DFT results

formula; symmetry; system; method; remark; result; observed
HP2-silicon disulfide; -; W-on-Si substitution (W_Si) (site 1 of 3), 1 in 12; OFR2; doubtful; calculated width of the largest electronic gap close to E_F 1.046 eV; -
ScNi4Cu; F-43m; neutral Cu-on-Sc antisite, 24-atom cell; r²SCAN; -; average DOS within approximately ±0.4 eV of the Fermi level 0.924 states/eV per atom; -
trigonal HfSe10Sn4; No. 164; S-on-Se substitution (S_Se) (site 2 of 5), 10% S; rVV10; -; "calculated width of the largest electronic gap close to E_F 0.358 eV; calculated energy of the lowest unoccupied state relative to the highest occupied state 0.358 eV"; -
orthorhombic In2S2Se2Zn; No. 35; -; r²SCAN; -; bulk elastic modulus 44 GPa; -
rhombohedral AgCl6Li2Tl; No. 146; Ge-on-Tl substitution (Ge_Tl), 1 in 4; HSE06; -; "calculated width of the largest electronic gap close to E_F 2.542 eV; calculated energy of the lowest unoccupied state relative to the highest occupied state 0.868 eV; net spin magnetisation per cell 1 μ_B; largest single-site spin moment (m_max) 0.280 μ_B"; -
NiTi; P21/m; -; GGA-PBEsol; -; mean atomic volume 13.2 Å³/atom; volume 13.64 Å³/atom (diffraction)
trigonal Sc3Si5; No. 157; neutral interstitial Sc (Sc_i), 24-atom cell, Sc-rich; r²SCAN; -; defect formation enthalpy ΔH_f 1.82 eV; -
(010) monoclinic Lu2MgO6Ti surface; No. 14; 5.5 Å film; GGA-PBEsol; -; surface energy per unit area 1.37 J m⁻²; -
Al7As6Sb; Cm; -; GGA-PBEsol; -; "calculated width of the largest electronic gap close to E_F 0.982 eV; calculated energy of the lowest unoccupied state relative to the highest occupied state 0.982 eV"; -
(11-20) hexagonal AlC2Hf4Te surface; No. 187; 6.7 Å film; GGA-PBEsol; -; surface energy per unit area 2.05 J m⁻²; -
trigonal tantalum digermanide (TaGe2); No. 153; Co-on-Ge substitution (Co_Ge), 1 in 18; SOGGA; doubtful: it includes the strain energy of another functional's geometry; substitution energy 0.89 eV; -
(11-20) hexagonal AsNiPZr2 surface; No. 194; 3.8 Å film; GGA-PBEsol; -; surface energy per unit area 1.85 J m⁻²; -
orthorhombic S2Sc2Te; No. 71; -; GGA-PBEsol; -; frequency of the lowest Γ-point optical mode (negative values denote imaginary frequencies) 48.92 cm⁻¹; -
orthorhombic Cu2Ni5Ru; No. 71; -; r²SCAN; -; mean atomic volume 11.3 Å³/atom; -
(100) tetragonal AgGaZn surface; No. 107; 12.1 Å film; PET-OMAD-S (machine-learned potential); -; surface energy per unit area 0.84 J m⁻²; -
Sc3MoN4; P2/c; S substituting for N (next to 1 Mo and 5 Sc), 1 in 16; r²SCAN; -; average DOS within approximately ±0.4 eV of the Fermi level 0.203 states/eV per atom; -